DFT results

Within DFT-r2SCAN, Ga$_{4}$BeCuIr$_{6}$ [P4mm] is found to have a theoretical band-gap energy of 0.0 eV.

MoLa$_{2}$O$_{6}$ [I4$_{1}$/acd] was studied in DFT-r2SCAN, where its theoretical band-gap energy equals 3.0 eV. As measured, MoLa2O6 (I41/acd) has an optical gap of 3.65 eV (at an unstated temperature, by reflection spectroscopy, on a powder).

Within r²SCAN+U, MnFeVSb$_{2}$P$_{6}$O$_{24}$ [P1] (remark: the magnetic order is undecided) is found to have a maximum on-site magnetic moment of 4.09 Bohr magnetons, a μ$_{0M}$ of 0.26 T and an energetic preference for ferromagnetism over the lowest-lying alternative ordering of 0.0 meV per magnetic atom.

Within DFT-HSE06, SnCaSe$_{2}$ [Cmcm] is found to have a theoretical E$_{g}$ (direct) of 0.62 eV and a theoretical electronic band gap E$_{g}$ with SOC included of 0.58 eV.

Within DFT-r2SCAN, CrSr$_{16}$Te$_{15}$O$_{64}$ [P2] is found to have a magnetization M of 0.0 μB per atom.

Zr$_{6}$RbO$_{12}$ [R$\bar{3}$] was studied in DFT-r2SCAN, where its rigidity modulus equals 47 GPa and its Young's modulus equals 125 GPa.

Within DFT-r2SCAN, Sc$_{4}$CO$_{3}$ [C2/m] (face: (1 0 1)) is found to have a surface energy γ of the (101) face with its energetically favored termination of 1.34 J/m².

Within DFT-r2SCAN, CuVMo2N4 [P-6m2] is found to have a bulk modulus of 298 GPa.

The (1 0 1) facet of Nb$_{6}$O [C2/m] was studied in DFT-r2SCAN, where its workfunction equals 3.6 eV.

The (21$\bar{3}$1) facet of WNb$_{2}$C$_{3}$ [P$\bar{6}$2m] was studied in DFT-r2SCAN, where its γ$_{surf}$ equals 2.7 J/m².

Within r²SCAN+rVV10, GaCsF$_{3}$ [Fm$\bar{3}$m] is found to have a ρ of 4.93 g/cm³, an energy relative to competing phases of 86 meV per atom and a cohesive energy E$_{c}$ of 4.10 eV/atom.

Within DFT-r2SCAN, WInBiBaO$_{6}$ [P2$_{1}$/m] is found to have a volume per atom of 16 Å³/atom.

Within DFT-HSE06, SnCuSc [P6$_{3}$mc] is found to have a ρ of 6.55 g/cm³ and an energy relative to competing phases of -116 meV per atom.

Al$_{3}$Co$_{2}$Fe$_{3}$ [R3m] was studied in DFT-r2SCAN, where its formation energy from the elements equals -0.3 eV/atom.

Within DFT-r2SCAN, LuMoP$_{3}$O$_{12}$ [P2$_{1}$/c] is found to have a ρ of 3.86 g/cm³, an energy relative to competing phases of 23 meV per atom and a cohesive energy E$_{c}$ of 5.74 eV/atom.

Al$_{2}$Tl$_{4}$SiTe$_{2}$S$_{5}$ [P$\bar{1}$] was studied in r²SCAN+rVV10, where its rigidity modulus equals 11 GPa and its Young's modulus equals 28 GPa.